Computed values

Crystal  Space group  System  Method  Remark  Result  measured
rock-salt NbC  Fm-3m  (001) surface, 13.5 Å film  PBE  -  total DOS at the Fermi energy 0.324 states/eV per atom  -
NiCuAl2  P4/mmm  (110) surface, 4.1 Å film  LDA  -  surface energy σ 1.64 J/m2  -
Al3Ga2InP6  Cm, no. 8  -  PBEsol  -  harmonic average of the effective mass of holes over crystal directions 0.267 mₑ  -
AgGa4  Ccce, no. 68  -  PET-OMat-S (machine-learned potential)  -  highest zone-center phonon frequency of the computed cell 170.8 cm^-1  -
MgSSeZn  P3m1, no. 156  (11-20)-oriented surface, 6.0 Å thick film  HSE06@PBE  -  electron affinity (EA) 3.07 eV  -
AuCuSn2  Pnnm, no. 58  -  PBEsol  -  average volume per atom 20.5 Å³ per atom  -
Ba3O9SnZr2  P-3m1, no. 164  -  rigid-ion Morse (force field)  -  K_0 170 GPa  -
In2AlAs2Sb  Imm2  (100) surface, 6.5 Å film  SCAN  -  electron affinity (EA) 4.58 eV  -
La2MgO6Ti  P21/c, no. 14  (010)-oriented surface, 5.6 Å thick film  PBE  -  ionization potential 5.21 eV  -
AlCdInO4  R3m, no. 160  (11-20)-oriented surface, 5.0 Å thick film  PBE+D3  -  ionization potential 5.55 eV  -
Sc2InGaO6  R3  -  PBEsol  -  crystallographic density D_x 5.441 g/cm3; mean distance to the closest neighbouring atom 2.016 Å; lattice parameter a 5.293 Å; c-axis lattice parameter 13.98 Å; average nearest-neighbor distance around In (CN = 6) 2.187 Å; average nearest-neighbor distance around Ga (CN = 6) 2.025 Å  -
Bi2GeSe2Te2  R3m, no. 160  2D sheet, 2 ML  LDA  doubtful  electron affinity (EA) 5.28 eV  -
AsGeMgP  R3m, no. 160  (11-20)-oriented surface, 6.0 Å thick film  PBEsol  -  density of states within about 0.2 eV of the Fermi energy 0.538 states/eV per atom  -
AuPt  P4/mmm, no. 123  -  PET-OMAD-S (machine-learned potential)  -  ΔH_f 0.07 eV/atom  -
aluminum chloride (AlCl3)  Pm-3m, no. 221  -  r2SCAN  -  average volume per atom 25.0 Å³ per atom  AlCl3 (C2/m): volume = 22.09 Å³/atom (diffraction)
AlGaPSb  R3m, no. 160  point defect C_P, 1 in every 7 substituted  LDA  -  density of states within about 0.4 eV of the Fermi energy 0.119 states/eV per atom  -
B2 NiMn  Pm-3m  Pt substituting for Ni, 25% Pt  r2SCAN  -  density of states within about 0.4 eV of the Fermi energy 0.406 states/eV per atom; spin polarization near the Fermi level -30.91 %; net μ_spin per cell 18.92 μB; maximum local spin moment 3.911 μB  -
copper gallium telluride (CuGaTe2)  R-3m, no. 166  (11-20)-oriented surface, 8.1 Å thick film  rSCAN  -  workfunction 4.99 eV  -
Cu6PdPt  Fm-3m, no. 225  -  PBE  -  crystallographic density D_x 10.98 g/cm3; mean distance to the closest neighbouring atom 2.633 Å; lattice parameter a 7.447 Å; average nearest-neighbor distance around Pt (CN = 12) 2.633 Å; average nearest-neighbor distance around Pd (CN = 12) 2.633 Å  -
Se4Tl3V  I-43m, no. 217  -  MACE-MPA-0 (machine-learned potential)  -  average volume per atom 29.7 Å³ per atom  -
AlGa3In2N6  P31m, no. 157  (10-10)-oriented surface, 4.9 Å thick film  r2SCAN  -  computed minimum direct band gap 1.085 eV  -
Cu3Se2  P-421m, no. 113  (100)-oriented surface, 12.5 Å thick film  r²SCAN+D3(BJ)  -  density of states within about 0.2 eV of the Fermi energy 0.669 states/eV per atom  -
GaAl3B2As6  Cm  -  PBE+D4  -  computed largest E_g near the Fermi energy 0.607 eV; computed ε(lowest unoccupied) − ε(highest occupied) 0.607 eV  -
tungsten disulfide (WS2)  P63/mmc, no. 194  2D sheet, 4 ML  rev-vdW-DF2  -  ionization potential 5.21 eV  WS2 (R3m): ionisation energy = 5.74 eV (film, 1 layer)